Simulation summary

[DFT (r2SCAN)] Hg3BeSe4 [I-42m], (102) surface: γ_surf = 0.24 J/m²
[DFT (r2SCAN)] Ni3MnZrSc [No. 160], (02-21) surface plane: γ_surf = 1.96 J/m²
[DFT (r2SCAN)] Cs2HfO3 [Cmcm]: volumetric mass density = 6.33 g/cc, signed distance to the hull of all other phases (positive above) = -74 meV/atom, cohesive energy of the solid = 5.41 eV atom⁻¹
[DFT (r2SCAN)] Sr3Pd4P4 [Pmmm]: V/N = 19.8 Å^3/atom
[DFT (r2SCAN)] B2 CuSc [No. 221]: volumetric mass density = 5.32 g/cc, signed distance to the hull of all other phases (positive above) = -36 meV/atom, cohesive energy of the solid = 4.23 eV atom⁻¹, electronic density of states at the Fermi level N(EF) = 0.62 per eV per atom
[r2SCAN+rVV10] Ta2Te [No. 129]: volumetric mass density = 12.58 g/cc, signed distance to the hull of all other phases (positive above) = 2 meV/atom, cohesive energy of the solid = 6.65 eV atom⁻¹, electronic density of states at the Fermi level N(EF) = 0.82 per eV per atom
[DFT (r2SCAN)] YNbO8Se2 [No. 64]: enthalpy of formation = -2.14 eV atom⁻¹
[r2SCAN+rVV10] SnAu2ZnTe3S [No. 8]: enthalpy of formation = -0.16 eV atom⁻¹
[r2SCAN0] ZnSr7Ba24O32 [No. 160]: V/N = 20.1 Å^3/atom
[the study of a defect in HSE06 (with r2SCAN+rVV10's lattice and size correction)] SbAsSe3 [No. 62], C_{As}: donor ionisation energy EC − ED calculated with HSE06 = 0.11 eV, deepest defect level from the nearest band edge (HSE06) = 0.11 eV
[r2SCAN+rVV10] Al8In3VSb12 [No. 1]: G-modulus = 27 GPa, E = 68 GPa
[DFT (r2SCAN)] Ga2Zn2O5 [No. 194]: incompressibility = 184 GPa
[hybrid DFT (HSE06)] PtNiF6 [No. 148]: theoretical Eg = 4.30 eV
[DFT (r2SCAN)] Be2Ni7Er3 [No. 166], (10-14) surface plane, no spin: γ_surf = 1.91 J/m²
[HSE06 with spin-orbit coupling where it matters, averaged at 300 K, over all directions] CdBeS2 [I-42d]: HSE06 mean hole effective mass mh* = 0.85 mₑ
[r2SCAN+rVV10] AuAg24P7Te32 [No. 1]: enthalpy of formation = 0.04 eV atom⁻¹
[r2SCAN+rVV10] InAsSe [No. 55]: volumetric mass density = 5.51 g/cc, signed distance to the hull of all other phases (positive above) = 21 meV/atom, cohesive energy of the solid = 3.24 eV atom⁻¹
[r2SCAN+D4] ordered W0.75Mo0.25Se2 [No. 187]: enthalpy of formation = -0.65 eV atom⁻¹
[DFT (r2SCAN)] Sn2PO4Cl [No. 40]: V/N = 17.9 Å^3/atom; vs experiment: volume 17.37 Å³/atom (diffraction)
[DFT (r2SCAN)] Mg4Bi2O9 [No. 165], Ni_{i} (remark: may include the filling of a band): interstitial nickel binding energy = -0.10 eV
[r2SCAN+rVV10] Al5Se8 [F-43m]: V/N = 21.6 Å^3/atom
[r2SCAN+U] IrNiO4 [No. 65]: incompressibility = 191 GPa
[r2SCAN+rVV10] Bi5S7 [No. 12]: volumetric mass density = 6.84 g/cc, signed distance to the hull of all other phases (positive above) = 69 meV/atom, cohesive energy of the solid = 3.23 eV atom⁻¹, electronic density of states at the Fermi level N(EF) = 0.31 per eV per atom
[DD-r2SCANH with spin-orbit coupling] Cu8InGa7O16 [P1]: theoretical Eg = 1.03 eV